Calculated properties

AlInCu2O4 (#10), -0.8% biaxial strain parallel to (001); GGA-PBE; lattice parameter along the a axis 5.431 Å; b 3.079 Å; c lattice constant 6.057 Å; volumetric mass density 5.734 g/cm^3; ⟨dNN⟩ 1.909 Å; minimum distance from O to its nearest neighbors 1.859 Å
BiCs2SbO4 (#5); GGA-PBEsol; reciprocal of the direction-averaged inverse hole effective mass 2.569 m0
nonacobalt octasulfide (#225), -2% [001] uniaxial strain; r²SCAN; mean density of states in a window of roughly ±0.4 eV centred on EF 0.406 states/eV per atom; E_strained − E_unstrained 3.800 meV per atom; stress along the uniaxial loading direction (positive for tension) -4.471 GPa
SnSiO4 (I41md); MACE-MPA-0+D3(BJ) (machine-learned potential); ΔHf -2.29 eV per atom
lanthanum scandium oxide (#12), P = 12 GPa; GGA-PBE; longest O bond length in the first coordination shell 2.547 Å; volumetric change -8.549 %
zircon-type calcium chromate(VI), +1.5% biaxial strain parallel to (001); GGA-PBE; εzz (z normal to the (001) plane) -0.724 %
AlTa6Si (#200); SevenNet-l3i5 (machine-learned potential); ΔHf -0.20 eV per atom
Ge3SiO8 (#12), +2% [001] uniaxial strain; GGA-PBE; volume 9.4 Å³ per atom
aluminium nitride (#216); PBE+D3(BJ); volume 10.4 Å³ per atom; vs experiment: AlN (P63mc): volume 10.43 Å³/atom (diffraction)
In2PI (#156), P = 3 GPa; DFT-LDA; volume 25.2 Å³ per atom
Zr3Si3N8 (#146), -3% biaxial strain parallel to (0001); GGA-PBEsol; εzz (z normal to the (0001) plane) 1.744 %
Mo3W2Al (#6), -1% biaxial strain parallel to (100); r²SCAN; mean density of states in a window of roughly ±0.2 eV centred on EF 0.488 states/eV per atom; E_strained − E_unstrained 4.692 meV per atom; average in-plane stress (σxx + σyy)/2 (tensile > 0) -4.750 GPa
Au3KS2 (#12), -2.25% biaxial strain parallel to (001); GGA-PBE; volume 27.2 Å³ per atom
Co2CuMo (#123); SevenNet-0 (machine-learned potential) (remark: doubtful: it relaxed to a cell whose proportions differ from the given one's by over 8%); lowest zone-center optical phonon frequency (negative if imaginary) 96.10 cm⁻¹
AlGaBiInSb4 (#39); GGA-PBEsol; volume 33.6 Å³ per atom
Zr3Ge3N8 (Imm2); GGA-PBEsol; average electron effective mass 0.25 m0
MoTi (#65), +2.25% shear deformation between [100] and [010]; WC; mean density of states in a window of roughly ±0.2 eV centred on EF 1.143 states/eV per atom; average vF 4.631 10⁵ m/s
silver aluminum ditelluride (#122), +1.5% biaxial strain parallel to (001); GGA-PBE; average electron effective mass 0.10 m0
ZrHfN2 (#43); DFT-LDA (remark: doubtful: it includes the strain energy of another functional's geometry); ΔHf -2.15 eV per atom
SnGe (#216), -0.5% [111] uniaxial strain; GGA-PBE; volume 29.9 Å³ per atom
VLaPb2O6 (#25); GGA-PBEsol (remark: doubtful); reciprocal of the direction-averaged inverse hole effective mass 0.731 m0
SnCSi6 (#111), -0.5% biaxial strain parallel to (001); GFN1-xTB (tight binding); volume 19.6 Å³ per atom
Ni6PtCoSi8 (#6); vdW-DF-cx; calculated Eg 0.00 eV
Eu2Ni2Tl (P4/mbm); PBE+U; maximum atom-resolved spin moment 6.740 μB